Calculated properties

compound, symmetry, system, method, remark, result, measured
half-Heusler TaIrGe, -, -, optB88-vdW, -, calculated widest gap in the density of states around EF 0.947 eV; calculated energy of the lowest unoccupied state relative to the highest occupied state 0.947 eV, "band gap 1.64 eV (cubic half-Heusler (LiAlSi-type), ceramic, 300 K, UV-vis diffuse reflectance)"
CdZn6S7, "C2, no. 5", -, DD-RSH-CAM, -, calculated widest gap in the density of states around EF 3.753 eV; calculated energy of the lowest unoccupied state relative to the highest occupied state 3.753 eV, -
NaBrF2, "P63/mmc, no. 194", -, HLE17, -, calculated widest gap in the density of states around EF 2.325 eV; calculated energy of the lowest unoccupied state relative to the highest occupied state 2.325 eV, -
high-pressure delta-vanadium pentoxide, -, "C_O (site 1 of 3), with 10% carbon", TASK, -, calculated widest gap in the density of states around EF 0.528 eV; calculated energy of the lowest unoccupied state relative to the highest occupied state 0.528 eV, undoped V2O5 (orthorhombic layered (Pmmn)): optical gap 2.38 eV (optical reflectance)
Sr4Bi2O, "P21/m, no. 11", "Bi_i^{×}, supercell size: 28 atoms", HSE, -, calculated widest gap in the density of states around EF 0.269 eV; calculated energy of the lowest unoccupied state relative to the highest occupied state 0.269 eV; M_tot per cell 1 μ_B; maximum local spin moment 0.201 μ_B, -
K2AcBiSe4, P2/m, "neutral Bi vacancy, 32-atom cell", HSE, "doubtful: the run may have ended in a false, metastable or unconverged electronic or spin state", calculated widest gap in the density of states around EF 2.476 eV, -
InGa4AlP6, Pmm2, "neutral P vacancy (site 1 of 6), 24-atom cell", DFT-LDA, -, calculated widest gap in the density of states around EF 0.382 eV; calculated energy of the lowest unoccupied state relative to the highest occupied state 0.000 eV, -
K2CdSnS4, "C2, no. 5", "I_S (site 2 of 2), with 4.17% iodine", r2SCAN0, doubtful, calculated widest gap in the density of states around EF 2.117 eV, undoped K2CdSnS4 (monoclinic): band gap 2.2 eV
CaMgF4, C2/c, "neutral Ca vacancy, 24-atom cell", r²SCAN, -, calculated widest gap in the density of states around EF 6.686 eV; calculated energy of the lowest unoccupied state relative to the highest occupied state 0.039 eV, -
AgTeO3, "P21/m, no. 11", "Zn_Ag (3-fold site), with 25% zinc", rMGGAC, -, calculated widest gap in the density of states around EF 1.287 eV; calculated energy of the lowest unoccupied state relative to the highest occupied state 0.000 eV, -
Al6Ge5, "R-3c, no. 167", "As_Ge (6-fold site), on 1 of 30 sublattice sites", PBEsol+D3, -, calculated widest gap in the density of states around EF 0.330 eV; calculated energy of the lowest unoccupied state relative to the highest occupied state 0.000 eV, -
Mg2CrCo3S8, "R-3m, no. 166", -, HISS, not the ground state, calculated widest gap in the density of states around EF 2.211 eV; calculated energy of the lowest unoccupied state relative to the highest occupied state 2.211 eV; maximum local spin moment 2.942 μ_B, -
Ag3PS4 (silver thiophosphate), "Pmn21, no. 31", "Si_S (site 2 of 3), on 1 of 16 sublattice sites", DD-r2SCANH, doubtful, calculated widest gap in the density of states around EF 0.900 eV, "undoped Ag3PS4 (Pmn21): band gap 2.43 eV (powder, diffuse reflectance)"
γ-nickel orthosilicate, -, -, r²SCAN, doubtful: two programs disagree under PBEsol, calculated widest gap in the density of states around EF 2.401 eV; calculated energy of the lowest unoccupied state relative to the highest occupied state 2.401 eV, -
ordered ZnSe0.375Te0.625, "P3m1, no. 156", "P_Te (site 5 of 5), on 1 of 15 sublattice sites", HSE, doubtful, calculated widest gap in the density of states around EF 1.526 eV, -
LiRuF6, "P312, no. 149", -, M11, -, calculated widest gap in the density of states around EF 9.688 eV; calculated energy of the lowest unoccupied state relative to the highest occupied state 9.688 eV; maximum local spin moment 2.531 μ_B, -